First-principles data

Q: What does r²SCAN give for tetragonal NbRh (P4/mmm, #123) (+1.2% shear strain between [100] and [001]) (remark: without LO-TO splitting)?
A: The top zone-centre optical mode is 219 cm^-1.

Q: What does GAM give for tetragonal Pb₃SnSeTe₃ (P4/mmm, #123) (+2% biaxial strain in the (001) plane) (remark: without LO-TO splitting)?
A: The top zone-centre optical mode is 108 cm^-1.

Q: What does r²SCAN give for rhombohedral Ba₂AgCu (R3m, #160) (-3% biaxial strain in the (11-20) plane) (remark: without LO-TO splitting)?
A: The top zone-centre optical mode is 149 cm^-1.

Q: What does GGA-PBEsol give for monoclinic Sn₃Ge₂Si₇ (Cm, #8) (remark: without LO-TO splitting)?
A: The top zone-centre optical mode is 461 cm^-1.

Task: estimate the HSE result for triclinic CuGeF₆ (P1̄, #2) (-1.5% biaxial strain in the (001) plane) (remark: without LO-TO splitting).
Answer: top zone-centre optical mode 673 cm^-1

Task: estimate the PET-OMAD-S (machine-learned potential) result for rhombohedral In₂Ga₂PAs₃ (R3m, #160) (remark: without LO-TO splitting).
Answer: top zone-centre optical mode 318 cm^-1

Task: estimate the GGA-PBEsol result for tetragonal Sr₂RuAuSi₂ (P4̄m2, #115) (remark: without LO-TO splitting).
Answer: top zone-centre optical mode 325 cm^-1

Q: What does HSE give for cubic HfNi₃ (Pm3̄m, #221) (remark: without LO-TO splitting)?
A: The top zone-centre optical mode is 240 cm^-1.

Task: estimate the r²SCAN result for rhombohedral In₄GaAs₄Sb (R3m, #160) (on the lattice of In4GaP4Sb) (remark: without LO-TO splitting).
Answer: top zone-centre optical mode 269 cm^-1

Q: What does GGA-PBEsol give for rhombohedral Ga₃Al₂P₄Sb (R3m, #160) (remark: without LO-TO splitting)?
A: The top zone-centre optical mode is 437 cm^-1.

Q: What does BEEF-vdW give for orthorhombic Zn₃STe₂ (Imm2, #44) (remark: without LO-TO splitting)?
A: The top zone-centre optical mode is 276 cm^-1.

Q: What does r²SCAN give for rhombohedral scandia (R3̄, #148) (remark: without LO-TO splitting)?
A: The top zone-centre optical mode is 655 cm^-1.
Experiment gives Sc2O3 (Ia-3) a highest zone-centre phonon of 669 cm⁻¹ (powder, Raman).

Task: estimate the r²SCAN result for tetragonal WMoSn (I4/mmm, #139) (remark: without LO-TO splitting).
Answer: top zone-centre optical mode 253 cm^-1

Q: What does HSE give for rhombohedral La₂Al₂Se (R3̄m, #166) (remark: without LO-TO splitting)?
A: The top zone-centre optical mode is 405 cm^-1.

Q: What does GGA-PBEsol give for In3Al4P7 (R3m) (+3.6% uniaxial strain along [1-100]) (remark: without LO-TO splitting)?
A: The top zone-centre optical mode is 455 cm^-1.

Task: estimate the MACE-MPA-0 (machine-learned potential) result for triclinic AgCdVSO₃ (P1, #1) (on the lattice of AgZnVSO3) (remark: without LO-TO splitting).
Answer: top zone-centre optical mode 812 cm^-1